Within r2SCAN, a (100)-oriented K2NiF4-type Rb2CdCl4 surface (13.0 Å film) is found to have a calculated minimum direct band gap of 4.072 eV. Se1 Te1 W1 [R3m] was studied in PBE0@PBE, where its calculated minimum direct band gap equals 2.595 eV. Within PBEsol, a (110)-oriented Ge surface [Ia-3] (7.4 Å film, hydrogen-capped) is found to have a calculated minimum direct band gap of 0.585 eV. Within HSE06, 9R-ZnS [R3m] is found to have a calculated minimum direct band gap of 3.523 eV. Experimentally, ZnS (sphalerite, F-43m) has a band gap of 3.6 eV (at Γ). GaAlO3 [R-3] was studied in optB88-vdW, where its calculated minimum direct band gap equals 4.263 eV. Experimentally, GaAlO3 (alloy, R-3c) has a band gap of 6.45 eV (film, XPS energy-loss onset). C [Fd-3m] was studied in PBEsol, where its calculated minimum direct band gap equals 5.569 eV. As measured, it has a smallest direct gap of 7.3 eV (diamond). Within r2SCAN, a nanosheet of Hf1 Pt3 Se4 Te4 [P3m1] (2 layers) is found to have a calculated minimum direct band gap of 0.438 eV. a (100)-oriented Ga1 Li1 S1 Se1 surface [Pmn21] (3.9 Å film) was studied in HSE06@PBE, where its calculated minimum direct band gap equals 3.558 eV. Within PBEsol, Al5GaN6 [P31m] is found to have a calculated minimum direct band gap of 3.716 eV. orthorhombic GeS [Pnma] was studied in LDA, where its calculated minimum direct band gap equals 1.097 eV. In the lab, GeS (Pnma) shows a smallest direct gap of 1.6 eV (single crystal, room-temperature absorption). ordered Sn0.5Ge0.5Se [P21/m] was studied in LDA, where its calculated minimum direct band gap equals 0.638 eV. Within HSE06@PBE, the (110) surface of LiAsSe2 [C2/m] (16.2 Å film) (remark: doubtful: the cells may differ in a second way, such as a distortion that only some of them made, so their differences needn't come from the stated change) is found to have a calculated minimum direct band gap of 0.711 eV. Experimentally, bulk LiAsSe2 (Cc) has a band gap of 1.11 eV (powder). a (10-10)-oriented ordered Mg0.5Zn0.5Se surface [P63mc] (3.6 Å film) was studied in HSE06, where its calculated minimum direct band gap equals 3.496 eV. A sheet of In3GaSe4 [Cm] (2 layers) was studied in HSE06@PBE, where its calculated minimum direct band gap equals 1.747 eV. Within SCAN, a (010)-oriented As1 Ga1 In4 P4 surface [Cm] (8.2 Å film) is found to have a calculated minimum direct band gap of 1.470 eV. Within HSE06@PBE, a (110)-oriented surface of magnesium tin phosphide MgSnP2 [I-42d] (8.4 Å film) is found to have a calculated minimum direct band gap of 1.985 eV.